DFT-PBEsol predicts that Cd3Se2Te (P3m1) has a lattice constant a of 4.401 Å, a lattice constant c of 21.59 Å, a density of 5.712 g/cm³ and a mean distance to the nearest neighbour of 2.665 Å.
DFT-PBEsol predicts that HfTaN2 (Amm2) (+2% uniaxial strain along [001]) has a lattice constant a of 5.455 Å, a lattice constant b of 9.042 Å, a lattice constant c of 5.352 Å, a density of 14.62 g/cm³, a mean distance to the nearest neighbour of 2.204 Å and a shortest distance from Hf to its first shell of neighbours of 2.217 Å.
PBE+D3(BJ) gives W3MoS8 (Pmm2, orthorhombic) a lattice constant a of 3.153 Å, a lattice constant b of 12.12 Å, a lattice constant c of 5.461 Å, a density of 7.197 g/cm³, a mean distance to the nearest neighbour of 2.404 Å and a shortest distance from W to its first shell of neighbours of 2.399 Å.
DFT-PBE predicts that Ni4AgCuSn2 (P4/mmm, tetragonal) (remark: doubtful) has a lattice constant a of 4.223 Å, a lattice constant c of 6.352 Å and a longest distance from Ni to its first shell of neighbours of 3.355 Å.
DFT-PBE gives NaAg2SbS4 (I-42m) (at 2 GPa) a lattice constant a of 6.185 Å, a lattice constant c of 10.36 Å, a density of 4.097 g/cm³, a mean distance to the nearest neighbour of 2.462 Å, a shortest distance from Ag to its first shell of neighbours of 2.524 Å and a longest distance from Ag to its first shell of neighbours of 2.524 Å.
rev-vdW-DF2 predicts that Ga3AlB2N6 (Amm2) has a lattice constant a of 6.828 Å, a lattice constant b of 2.990 Å, a lattice constant c of 15.72 Å, a density of 3.537 g/cm³ and a mean distance to the nearest neighbour of 1.670 Å.
r2SCAN+rVV10 predicts that Ge2Ga2Te5 (P-3m1) (+3% biaxial strain in the (0001) plane) has a lattice constant a of 4.211 Å, a lattice constant c of 16.24 Å, a density of 6.144 g/cm³, a mean distance to the nearest neighbour of 2.849 Å, a shortest distance from Te to its first shell of neighbours of 2.754 Å and a longest distance from Te to its first shell of neighbours of 3.106 Å.
DFT-PBE gives DyPt6Ni2As2 (C2/m, monoclinic) a lattice constant a of 11.90 Å, a lattice constant b of 4.188 Å, a lattice constant c of 8.814 Å and a β of the conventional cell of 125.4 °.
rev-vdW-DF2 predicts that Ge3Sn2C3 (P3m1, trigonal) (+3.6% uniaxial strain along [0001]) has a lattice constant a of 3.001 Å, a lattice constant c of 17.39 Å, a density of 6.015 g/cm³, a mean distance to the nearest neighbour of 2.071 Å, a shortest distance from Sn to its first shell of neighbours of 2.224 Å and a longest distance from Sn to its first shell of neighbours of 3.001 Å.
DFT-PBE predicts that AgTlTe (Pnma, orthorhombic) (+0.8% biaxial strain in the (001) plane) has a lattice constant a of 8.833 Å, a lattice constant b of 4.973 Å, a lattice constant c of 7.970 Å, a density of 8.345 g/cm³, a mean distance to the nearest neighbour of 3.019 Å and a shortest distance from Ag to its first shell of neighbours of 2.837 Å. Measurements on AgTlTe (Pnma) find a = 8.754, b = 4.854, c = 7.75 Å (diffraction, on the paper's own axes).
PBE+D3(BJ) predicts that Bi4AsTe4Cl (C2/m, monoclinic) (-3% biaxial strain in the (100) plane) has a lattice constant a of 20.36 Å, a lattice constant b of 4.163 Å, a lattice constant c of 7.231 Å, a density of 7.942 g/cm³, a mean distance to the nearest neighbour of 3.007 Å and a shortest distance from As to its first shell of neighbours of 2.995 Å.
DFT-PBEsol predicts that HfVO4 (Cmmm, orthorhombic) has a lattice constant a of 6.527 Å, a lattice constant b of 6.590 Å, a lattice constant c of 3.080 Å, a density of 7.356 g/cm³, a mean distance to the nearest neighbour of 1.951 Å and a shortest distance from O to its first shell of neighbours of 1.912 Å.
DFT-PBEsol predicts that Mg2STe (P3m1) (-2% biaxial strain in the (11-20) plane) has a lattice constant a of 4.238 Å, a lattice constant c of 6.797 Å, a density of 3.204 g/cm³, a mean distance to the nearest neighbour of 2.514 Å, a shortest distance from Te to its first shell of neighbours of 2.700 Å and a longest distance from Te to its first shell of neighbours of 2.780 Å.
DFT (LDA) gives a two-dimensional crystal of NiSBr (+1.5% uniaxial strain along a shortest lattice vector) a lattice constant a of 3.357 Å, a lattice constant b of 4.519 Å, a mean distance to the nearest neighbour of 2.268 Å, a height between the outermost atoms of 5.241 Å, a shortest distance from S to its first shell of neighbours of 2.217 Å and a longest distance from S to its first shell of neighbours of 2.305 Å.
DFT-PBE gives MgSnZn2O4 (P-42m, tetragonal) (-1.6% uniaxial strain along [001]) a lattice constant a of 4.889 Å, a lattice constant c of 4.675 Å, a density of 5.019 g/cm³, a mean distance to the nearest neighbour of 2.056 Å, a shortest distance from Mg to its first shell of neighbours of 2.021 Å and a longest distance from Mg to its first shell of neighbours of 2.021 Å.
DFT-PBEsol gives calcite-type aluminum orthoborate (R-3c, rhombohedral) (+3% biaxial strain in the (0001) plane) a lattice constant a of 4.612 Å, a lattice constant c of 13.51 Å, a density of 3.436 g/cm³, a mean distance to the nearest neighbour of 1.512 Å, a shortest distance from Al to its first shell of neighbours of 1.965 Å and a longest distance from Al to its first shell of neighbours of 1.965 Å. Experimentally, unstrained AlBO3 (R-3c) has a = 4.464, c = 13.745 Å (diffraction).
DFT-PBEsol gives Ga2Al2PAs3 (Amm2) a lattice constant a of 3.972 Å, a lattice constant b of 7.942 Å, a lattice constant c of 11.22 Å, a density of 4.216 g/cm³ and a mean distance to the nearest neighbour of 2.411 Å.
DFT-PBE predicts that Tm9Co5Si8 (Immm, orthorhombic) has a lattice constant a of 4.067 Å, a lattice constant b of 8.905 Å and a lattice constant c of 21.94 Å.
DFT (r2SCAN) predicts that CaAg (Cmcm, orthorhombic) (+0.5% biaxial strain in the (001) plane) has a lattice constant a of 4.135 Å, a lattice constant b of 11.37 Å, a lattice constant c of 4.598 Å, a density of 4.544 g/cm³, a mean distance to the nearest neighbour of 3.015 Å and a shortest distance from Ag to its first shell of neighbours of 2.842 Å. When CaAg (Cmcm) is measured, a = 4.058, b = 11.457, c = 4.654 Å (diffraction, on the paper's own axes).
DFT-PBEsol gives Li2TaNbO6 (R3, rhombohedral) (at 6 GPa) a lattice constant a of 5.054 Å, a lattice constant c of 13.64 Å, a density of 6.335 g/cm³, a mean distance to the nearest neighbour of 1.914 Å, a shortest distance from Ta to its first shell of neighbours of 1.902 Å and a longest distance from Ta to its first shell of neighbours of 2.061 Å.
DFT-PBEsol predicts that SnSiO4 (Cmmm) (-1.5% biaxial strain in the (001) plane) has a lattice constant a of 6.184 Å, a lattice constant b of 6.339 Å, a lattice constant c of 2.988 Å, a density of 5.976 g/cm³, a mean distance to the nearest neighbour of 1.831 Å and a shortest distance from Si to its first shell of neighbours of 1.743 Å.
DFT-PBE predicts that zinc blende ZnTe has a lattice constant a of 6.180 Å, a density of 5.430 g/cm³, a mean distance to the nearest neighbour of 2.676 Å, a shortest distance from Te to its first shell of neighbours of 2.676 Å and a longest distance from Te to its first shell of neighbours of 2.676 Å. In the lab, it shows a = 6.09 Å (zincblende, 300 K) and a density of 5.51 g/cm³ (cubic, 298 K).
DFT-PBE gives Ni4Au2Si7 (C2/m, monoclinic) a lattice constant a of 12.88 Å, a lattice constant b of 3.782 Å, a lattice constant c of 8.011 Å and a β of the conventional cell of 110.0 °.
DFT-PBE gives In6AlBN2P6 (Imm2, orthorhombic) (+1.5% uniaxial strain along [010]) a lattice constant a of 7.725 Å, a lattice constant b of 7.926 Å, a lattice constant c of 10.97 Å, a density of 4.650 g/cm³, a mean distance to the nearest neighbour of 2.184 Å and a shortest distance from N to its first shell of neighbours of 2.204 Å.